Computed values

According to HSE, CuIn₂PSe₂ [I-4m2] has a theoretical smallest direct gap of 0.82 eV.
At the HSE level, KNdO₂ [R-3m] (remark: 4f levels left out) shows a theoretical smallest direct gap of 5.22 eV.
At the HSE level, Li₃SbS₄ [Pmn2₁] shows a theoretical smallest direct gap of 3.41 eV and a theoretical electronic band gap Eg with SOC included of 3.31 eV.
According to HSE, CaB₂C₆ [Amm2] has a theoretical smallest direct gap of 1.03 eV.
At the HSE level, ordered CaZr₀.₅Ti₀.₅GeO₅ [P-1] shows a theoretical smallest direct gap of 5.08 eV and a theoretical electronic band gap Eg with SOC included of 4.93 eV.
According to HSE, monoclinic Ga₂S₃ has a theoretical smallest direct gap of 2.96 eV. In the lab, it shows a band gap of 2.8 eV.
According to HSE, CdBe₂Se₃ [Cmc2₁] has a theoretical smallest direct gap of 3.40 eV.
According to HSE06+D3, ordered Mg₀.₂Hg₀.₈Te [I-4m2] has a theoretical smallest direct gap of 0.60 eV, a theoretical electronic band gap Eg with SOC included of 0.31 eV, a density of 7.33 g/cm³ and a formation energy ΔEcp relative to the most competing phases of 17 meV per atom.
According to HSE, Ac₃Al₅O₁₂ [Ia-3d] has a theoretical smallest direct gap of 5.00 eV, a density of 6.70 g/cm³ and a formation energy ΔEcp relative to the most competing phases of 121 meV per atom.
At the HSE level, Sr₃Cu₂Sc₂O₅S₂ [I4/mmm] shows a theoretical smallest direct gap of 3.19 eV. As measured, it has a band gap of 3.14 eV (undoped).
According to HSE, Cd2Sn2SbAs3 [C2] has a theoretical smallest direct gap of 0.18 eV and a theoretical electronic band gap Eg with SOC included of 0.06 eV.
At the HSE level, Ba₂Ga₆O₁₁ [Pnnm] shows a theoretical smallest direct gap of 4.61 eV and a theoretical electronic band gap Eg with SOC included of 4.54 eV.
At the HSE level, NaAgGeO₃ [P2₁2₁2₁] shows a theoretical smallest direct gap of 3.13 eV and a theoretical electronic band gap Eg with SOC included of 2.82 eV.
According to HSE, Ba5Si8O21 [C2/c] has a theoretical smallest direct gap of 6.36 eV.
At the HSE level, stannite CuZn2GaSe4 [I-42m] shows a theoretical smallest direct gap of 1.80 eV.
According to HSE, HfSnO₄ [Cmmm] has a theoretical smallest direct gap of 4.17 eV and a theoretical electronic band gap Eg with SOC included of 4.17 eV.
According to HSE, ordered GaAs₀.₂₅P₀.₇₅ [P-43m] has a theoretical smallest direct gap of 1.94 eV and a theoretical electronic band gap Eg with SOC included of 1.88 eV. In experiments on GaAs0.25P0.75 (alloy, F-43m), the band gap is 2.12 eV (300 K, indirect, single-crystal epitaxial film, optical measurement).
According to HSE, Ba₂ZnS₃ [Pnma] has a theoretical smallest direct gap of 2.91 eV. Measurements on Ba2ZnS3 (Pnma) find a band gap of 3.18 eV (powder, optical absorption spectrum).
According to r²SCAN+U, V₂Mo₂O₁₁ [R-3m] has a theoretical smallest direct gap of 1.00 eV.
According to HSE, Ba₃In(BO₃)₃ [R-3] has a theoretical smallest direct gap of 5.62 eV.
At the HSE level, Y₃GeO₇ [C222₁] shows a theoretical smallest direct gap of 1.64 eV.
At the HSE level, BeHgSi2P4 [I-4] shows a theoretical smallest direct gap of 2.13 eV, a theoretical electronic band gap Eg with SOC included of 1.84 eV, a density of 4.32 g/cm³ and a formation energy ΔEcp relative to the most competing phases of 38 meV per atom.
At the HSE level, orthorhombic BiCrO₃ shows a theoretical smallest direct gap of 3.55 eV, a density of 8.90 g/cm³ and a formation energy ΔEcp relative to the most competing phases of 43 meV per atom. In experiments on BiCrO3 (perovskite, C2/c), the density is 8.715 g/cm³ (from unit-cell volume).
At the HSE level, Dy₂Se₃ [Fddd] (remark: 4f levels left out) shows a theoretical smallest direct gap of 2.10 eV and a theoretical electronic band gap Eg with SOC included of 1.90 eV.
According to HSE, RbSbCl₆ [C2/c] has a theoretical smallest direct gap of 3.40 eV.
According to HSE, ordered MgTe₀.₇₅S₀.₂₅ [I-42m] has a theoretical smallest direct gap of 3.07 eV.
According to r²SCAN+rVV10, Ga2SiTe [I-42d] has a theoretical smallest direct gap of 1.17 eV.
At the HSE level, Sr7ZrSi6O21 [R-3] shows a theoretical smallest direct gap of 6.21 eV.
At the HSE level, Au₃AsS₄ [Pmn2₁] shows a theoretical smallest direct gap of 2.30 eV, a theoretical electronic band gap Eg with SOC included of 2.13 eV, a density of 6.17 g/cm³ and a formation energy ΔEcp relative to the most competing phases of 179 meV per atom.
According to HSE, SiS [Cmcm] has a theoretical smallest direct gap of 0.79 eV.
According to r²SCANh, Tl₄Au₆Se₅ [P-62c] has a theoretical smallest direct gap of 1.78 eV, a theoretical electronic band gap Eg with SOC included of 1.64 eV, a density of 9.41 g/cm³ and a formation energy ΔEcp relative to the most competing phases of 44 meV per atom.
At the PBE0 level, NiIn₇Si₄F₂₄ [P-42m] shows a theoretical smallest direct gap of 2.64 eV, a density of 3.52 g/cm³ and a formation energy ΔEcp relative to the most competing phases of 58 meV per atom.